Calculated properties

zincblende CuH, no spin
functional: r2SCAN+rVV10
calculated band gap: 0.65 eV

orthorhombic ordered Bi2Se1.5S1.5 (Pmn2_1)
functional: HSE06
calculated band gap: 1.71 eV

CsAuTeS2 (C2/c)
functional: HSE06
calculated band gap: 2.12 eV

tetragonal NbOBr3 (P-42_1m)
functional: HSE06
calculated band gap: 2.97 eV

tetragonal MnSnTe2 (I4_1/amd)
functional: r2SCAN
calculated band gap: 0.14 eV

AgPaSe3 (Cmcm)
functional: HSE06
calculated band gap: 0.60 eV

Cs2AgIBr2 (Pnma)
functional: HSEsol
calculated band gap: 3.84 eV
expt.: band gap = 3.53 eV (powder, UV-vis absorption)

rhombohedral Cs2Re2Se5 (R-3c)
functional: HSE06
calculated band gap: 1.71 eV

monoclinic InAlTe3 (Cc)
functional: HSE06
calculated band gap: 1.69 eV

TaWC (P21212), no spin
functional: r2SCAN
calculated band gap: 0.00 eV

rhombohedral DyAgS2 (R-3m)
functional: HSE06
remark: 4f levels left out
calculated band gap: 2.90 eV

orthorhombic CsCr2Br7 (Fdd2)
functional: PBE
calculated band gap: 0.67 eV

monoclinic TiGeO3 (C2/m)
functional: PBE
calculated band gap: 1.38 eV

Li2CrO4 (I-42d)
functional: HSE06
calculated band gap: 4.09 eV

trigonal ScTiVMoC4 (P3m1)
functional: r2SCAN
calculated band gap: 0.00 eV

orthorhombic BeH(BH4) (I2_12_12_1)
functional: HSE06
calculated band gap: 6.89 eV